ZnAlAsS (Cc) by r2SCAN => mean atomic volume 21.2 Å³ per atom
Ti<sub>3</sub>CuO (Cmcm) by r2SCAN => mean atomic volume 13.0 Å³ per atom
titanite-type CaAlTaO<sub>5</sub> by HSE06 => mean atomic volume 12.7 Å³ per atom [experimental value: CaAlTaO5 (P21/c): volume 12.47 Å³/atom (170 K, diffraction)]
Sr5Y2Pd17 (Cmm2) by r2SCAN => mean atomic volume 19.4 Å³ per atom
LiZn<sub>5</sub>Ti<sub>12</sub>O<sub>30</sub> (Amm2) by r2SCAN => mean atomic volume 11.4 Å³ per atom
Er4WN4 (P4/nmm) by r2SCAN => mean atomic volume 14.2 Å³ per atom
K<sub>2</sub>La<sub>3</sub>Co<sub>8</sub>Ge<sub>8</sub> (I4/mmm) by r2SCAN+rVV10 => mean atomic volume 18.6 Å³ per atom
Ta<sub>6</sub>Au<sub>7</sub>C<sub>4</sub> (R-3m) by r2SCAN => mean atomic volume 14.8 Å³ per atom